Simulation summary

crystal  symmetry  case  experiment  theory  calculated band gap Eg [eV]
BeP2Sr2  Cmc2_1, orthorhombic  -  -  revTPSS  0.00
B3CMn8  P422, tetragonal  -  -  r2SCAN  0.00
B-O5Ta2  -  (001) biaxial strain, ε = -1.5%  unstrained O5Ta2 (phase not stated): band gap 3.9 eV  r2SCAN  3.75
NbZr3  Pmm2, orthorhombic  fixed HfZr3 cell  -  HSE06  0.00
Mo4VRu  P4/mmm  -  -  HSE06  0.00
AlCu3Zn2  Cmmm, orthorhombic  fixed Au3Zn2Al cell  -  HSE06  0.00
Al4Co3Pt  P4/mmm, tetragonal  -  -  HSE06  0.00
Cd2Hg3S3Se2  Imm2  -1.2% biaxial strain in the (001) plane  -  HSE12s  0.81
wurtzite BeO  P6_3mc, hexagonal  ε = +2% along [11-20], all other strain components zero  unstrained BeO (wurtzite, P63mc): band gap 10.6 eV  PBEsol+D3(BJ)  7.22
TiMo2TaSi4  Pmm2  -1.5% uniaxial strain along [010]  -  LDA  0.00
Cd3Zn2Se2Te3  R3m  +1.5% biaxial strain in the (0001) plane  -  LMBJ  1.56
Lu2Si2O7  C2/m  -  optical gap 7.15 eV (10 K, exciton peak in synchrotron VUV luminescence excitation)  HSE06  6.51
beta-CdP2  P43212  -  band gap 2.02 eV (single crystal, 293 K)  HSE06  2.15
PtRu  P-3m1, trigonal  -  -  HSE06  0.00
half-Heusler GePtTi  -  (110) plane strained biaxially by +3%, remaining dimensions unchanged  -  N12-SX  1.53
CdO6Sr2Te  Fm-3m, cubic  fixed Ba2CdTeO6 cell  unstrained CdO6Sr2Te (P21/c): band gap 3.8 eV (powder, diffuse reflectance)  HSE06  2.81